Compound & Space group & Case & Functional & Remark & Result & experimental value \\
\hline
FeSi-type RuSi & - & - & HSE & - & ΔHf -0.86 eV/atom & RuSi (phase not stated): formation enthalpy -84.5 kJ/mol (298 K) \\
NbMo & Pm-3m & - & time-dependent r2SCAN & - & energy of the dominant peak in the electron energy-loss spectrum from time-dependent DFT 23.5 eV & - \\
Nb4AlC2 & Cmcm & - & the RPA on formation and cohesion (on r2SCAN's orbitals) & - & E_coh (RPA) 7.01 eV/atom; RPA-calculated E_form -0.55 eV/atom & - \\
Ag2CdSnTe3S & P1 & (10-1) surface & r²SCAN & - & surface energy 0.29 J/m² & - \\
Ca5P3H & P63/mcm & (10-12) facet & r2SCAN+rVV10 & - & surface energy 0.89 J/m² & - \\
Na2MgH4 & I4/mmm & - & the RPA on a reaction (on r2SCAN's orbitals, with some energies from r2SCAN+rVV10) & from its rivals & RPA mean reaction energy for full H2 release 1.15 eV per molecule & - \\
Li4ZnN2 & Immm & - & AFQMC on cohesion (against r2SCAN) & - & ΔE_coh (AFQMC − DFT) 0.01 eV/atom & - \\
GeAs4Te7 & P-3m1 & - & rev-vdW-DF2 & - & cell volume per atom 27.8 Å3/atom & - \\
olivine FePO4 & Pnma & - & r2SCAN+U & - & theoretical Eg (direct) 2.77 eV & - \\
V6C5 & P3112 & - & r2SCAN+DMFT at 600 K with a fixed double counting, paramagnetic & - & PM-state E_gap (DMFT) 0.0 eV; DMFT mass renormalization 1.18; electronic specific heat coefficient γ per formula unit from dynamical mean-field theory 13.8 mJ/(mol K²); maximum DMFT instantaneous local moment √⟨m_z²⟩ 1.72 μB; largest long-lived local moment of the paramagnet along a single axis from dynamical mean-field theory 0.10 μB & V6C5 (phase not stated): band gap 0 eV (metallic, no gap) \\
Ba3In2O6 & I4/mmm & - & a learned potential, at 300 K with vibrations, on a structure that the potential relaxed and DFT didn't & - & volume at 300 K from a machine-learned potential including vibrational effects 17.23 Å3/atom & volume 17.29 Å³/atom (diffraction) \\
Lu3AlO6 & R-3 & - & GGA-PBEsol & - & magnetic moment 0.00 μ_B/atom & - \\